vdW-DF2 predicts that Ga3BN2P2 in P3m1 has a mean atomic volume of 15 A^3/atom.

HSE06 gives Zr2Hf2S7Se in #8 (at 4 GPa) a first-shell Hf bond distance (max.) of 2.647 Å and a relative volume change of -7.376 %.

HSE12s gives InSe (indium selenide) in #221 (at the lattice parameters of InTe) a calculated bandgap energy of 0.0 eV. When unstrained InSe (rhombohedral, R3m) is measured, the band gap is 1.32 eV (indirect).

MACE-MPA-0 (machine-learned potential) predicts that PbMg4SSe4 in #160 has a mean atomic volume of 22 A^3/atom.

PBEsol gives Hf5C4N in Immm a formation energy per atom of -1.2 eV per atom.

PBEsol predicts that the Ba-Fe-Cu-Ga compound Ba2FeCu3Ga10 in #8 (at 7.5 GPa) has a calculated bandgap energy of 0.0 eV.

evGW@r2SCAN gives Ga2F3 (gallium fluoride) in #12 a calculated bandgap energy of 4.4 eV.

PBEsol gives L12 Pd3Sn in #221 (-3% equibiaxial strain in (001)) a mean atomic volume of 15 A^3/atom. Measurements on unstrained Pd3Sn (Pm-3m) find a volume of 15.71 Å³/atom (diffraction).